First-principles data

When Si on the P site (site 5 of 5) in Li1 P5 in #33 (1 of 20 replaced) is calculated with HSE06, the net spin moment of the cell is 1 μB and the largest spin moment on one atom is 0.227 μB. We ran PBE on the (1 1 0) surface plane of B2 Co1 Ni3 in #42 (5.4 Å thin film) and found that its surface energy is 2.40 J/m². When the (0 1 0) surface plane of Lu1 O4 Ta1 in #7 (15.3 Å thin film) is calculated with PBE, the distance between the film's outermost nuclei is 14.95 Å and the shortest distance between two atoms is 1.840 Å. When neutral antisite Ge on the Si sublattice in ordered Ge$_{0.5}$Si$_{0.5}$C in #115 (32-site supercell) is calculated with PBE, the mean outward shift of the defect site's first shell of neighbours is 0.076 Å and the largest shift of a host atom is 0.076 Å. When Fe1 In2 S4 in #227 is calculated with MACE-MPA-0 (machine-learned potential), the energy of formation is -0.45 eV per atom. When 3R-NbS2 in R3m is calculated with r2SCAN (remark: doubtful: it includes the strain energy of another functional's geometry), the energy of formation is -1.14 eV per atom. As measured, NbS2 (phase not stated) has a formation enthalpy of -356 kJ/mol (298.15 K). We ran LDA on a neutral Sn vacancy defect in Ag1 Li2 Sn1 in #225 (32-site supercell) and found that its density of states within about 0.4 eV of the Fermi level is 0.339 states/eV per atom. We ran HSE06@PBE on the (11$\bar{2}$0) surface plane of ordered Mg$_{0.5}$Zn$_{0.5}$O in #156 (9.9 Å thin film) and found that its ionization potential is 7.26 eV. When the (0 0 1) surface plane of wolframite-type ScTaO$_4$ (5.1 Å thin film) is calculated with PBEsol, the ionization potential is 6.86 eV. When a neutral Sr vacancy defect in ordered Ba$_{0.75}$Sr$_{0.25}$S in #221 (32-site supercell) is calculated with WC (remark: doubtful: the moment doesn't fit the electron count, so bands are partly filled on this k-mesh), the net spin moment of the cell is 1.213 μB and the largest spin moment on one atom is 0.126 μB. When ordered Ga$_{0.5}$Al$_{0.5}$P$_{0.5}$Sb$_{0.5}$ in #160 is calculated with PET-OMat-S (machine-learned potential), the energy of formation is -0.22 eV per atom. When the (11$\bar{2}$0) surface plane of ordered Cd$_{0.5}$Hg$_{0.5}$S$_{0.5}$Se$_{0.5}$ in #160 (4.3 Å thin film) is calculated with PBE, the surface energy is 0.16 J/m². We ran PBEsol on N2 Sc1 Y1 in #123 and found that its lowest optical phonon at the zone centre (negative if imaginary) is -166.2 cm⁻¹. When a (100)-oriented film of Al2 Cl3 Ga2 P3 (~10 Å thick, indexed on the ordered crystal's axes) is calculated with PBEsol, the electron affinity is 4.21 eV. When the (0001) surface plane of 4H hexagonal Ag (4.7 Å thin film) is calculated with revPBE (remark: doubtful), the density of states within about 0.2 eV of the Fermi level is 0.291 states/eV per atom. When a 2D form of As2 Se3 in #12 (layer count 2) is calculated with PBE+D3(BJ), the electron affinity is 4.41 eV. When the (1 1 0) surface plane of B2 Fe3 Mn1 in #42 (3.5 Å thin film) is calculated with LDA, the work function is 4.67 eV. We ran BLYP on the (10$\bar{1}$0) surface plane of Ag1 Co1 in #166 (4.6 Å thin film) and found that its theoretical band gap is 0.00 eV. We ran PBE on a (100) film of NbMo5 (about 8 Å thick ({111} on the underlying cubic axes), with Re for the outermost Mo) and found that its mean distance to the nearest neighbour is 2.569 Å, its height between the outermost atoms is 6.722 Å and its distance from a replaced site to the nearest atom of the rest of the film is 2.414 Å. We ran PBEsol on the neutral O self-interstitial in low cristobalite (SiO$_2$) (24-site supercell) and found that its largest shift of a host atom is 0.852 Å. When a (001)-oriented film of In (approximately 12 Å thick, with Ti on the outermost In sites) is calculated with PBE, the spin polarisation near the Fermi level is 30.61 %. We ran MACE-MPA-0 (machine-learned potential) on a neutral Cs vacancy defect in Cs1 Mn2 P2 in #139 (25-atom supercell, referenced to the pure elements) and found that its defect formation energy is 0.99 eV. When the (1 1 0) surface plane of Nb1 Ru2 Ti1 in #225 (6.6 Å thin film) is calculated with r2SCAN, the surface energy is 2.33 J/m². When La1 Lu1 O3 in #11 is calculated with PBE+D4 (remark: doubtful: it includes the strain energy of another functional's geometry), the energy of formation is -3.51 eV per atom. We ran PBE on the (0 1 0) surface plane of ordered AlP$_{0.75}$As$_{0.25}$ in #8 (7.9 Å thin film) and found that its surface energy is 0.82 J/m². We ran optB86b-vdW on C in #166 (remark: without LO-TO splitting) and found that its top optical phonon is 1563 cm⁻¹. Experimentally, C (diamond, Fd-3m) has a highest zone-centre phonon of 1331 cm⁻¹ (Raman). We ran PBE on neutral antisite Si on the Zn sublattice in O3 Si1 Zn1 in #155 (40-atom supercell, referenced to the pure elements) (remark: doubtful: it includes the strain energy of another functional's geometry) and found that its defect formation energy is 2.05 eV. When C1 N3 Nb4 in #221 is calculated with r2SCAN, the density of states within about 0.4 eV of the Fermi level is 0.460 states/eV per atom, the shear modulus (Hill average) is 172.6 GPa, the Young's modulus (Hill average) is 439.2 GPa and the highest zone-centre vibration of the computed cell is 558.2 cm⁻¹. When Ba1 C2 Mg1 O6 in #166 is calculated with MACE-MPA-0 (machine-learned potential), the volume is 12.8 Å³ per atom. Experiment gives it a volume of 12.21 Å³/atom (diffraction). We ran vdW-DF-cx on neutral antisite Co on the Ge sublattice (next to 3 Co and 6 Ti) in Co3 Ge2 Si1 Ti3 in #143 (27-atom supercell, referenced to the pure elements) (remark: doubtful: it includes the strain energy of another functional's geometry) and found that its defect formation energy is 1.52 eV. When Cd3 S2 Se1 in #5 is calculated with HSE06@PBE, the theoretical widest gap near the Fermi level is 1.033 eV and the theoretical gap between filled and empty levels is 1.033 eV. We ran optB88-vdW on Se substituting for S in pyrite-type NiS2 in Pa-3 (6.25% Se) and found that its density of states within about 0.4 eV of the Fermi level is 0.742 states/eV per atom.